Simulation summary

Formula; Space group; Functional; Remark; Result; lab value
HfRh₂Ir; P4/mmm; r2SCAN; -; "unscreened plasma frequency 6.17 eV; square root of the mean-square Fermi velocity 5.59 ×10⁵ m/s; resistivity–mean free path product (ρλ) 7.69 ×10⁻¹⁶ Ω m²; minimum plasma energy ħω_p 5.93 eV; highest plasma frequency ω_p in any direction 6.61 eV; figure of merit ρλ along the optimal transport axis 6.83 ×10⁻¹⁶ Ω m²"; -
Ca₂RhPd; P4/mmm; r2SCAN; -; "3d-projected local density of states at the Fermi level per eV per calcium atom 0.19; 4d-projected local density of states at the Fermi level per eV per rhodium atom 0.34; 4d-projected local density of states at the Fermi level per eV per palladium atom 0.091"; -
ScZr₂Co₃; P3̄m1; r2SCAN; -; "3d-projected local density of states at the Fermi level per eV per scandium atom 0.28; 4d-projected local density of states at the Fermi level per eV per zirconium atom 0.51; 3d-projected local density of states at the Fermi level per eV per cobalt atom 0.17"; -
NbRh₂Al₃; P4/mmm; r2SCAN; metallic, and in good metals electrons carry most of the heat; "K/μ 1.92; longitudinal sound velocity 6.58 km/s; speed of sound (transverse waves) 3.65 km/s; average elastic wave velocity v_m 4.06 km/s; Debye temperature θ_D 498 K; minimum lattice contribution to the thermal conductivity 1.3 W/mK"; -
SeS2; P1; HSE06; -; "calculated lowest direct bandgap 2.19 eV; calculated E_g (with SOC) 2.08 eV"; -
Cu₂Au₇Al₂; Immm; r2SCAN; -; "occupation n_3d per Cu atom 9.8; mean energy of the filled copper 3d states measured from the Fermi level -2.90 eV; occupation n_5d per Au atom 9.7; mean energy of the filled gold 5d states measured from the Fermi level -4.80 eV; occupation n_3p per Al atom 2.5; mean energy of the filled aluminum 3p states measured from the Fermi level -4.47 eV"; -
TiS₂; R3̄m; r²SCAN+rVV10; -; bulk modulus B 40 GPa; TiS2 (P-3m1): bulk modulus = 45.9 GPa (by x-ray diffraction under pressure)
Y₂RhAu; Amm2; r2SCAN; -; D(E_F) 0.61 per eV per atom; -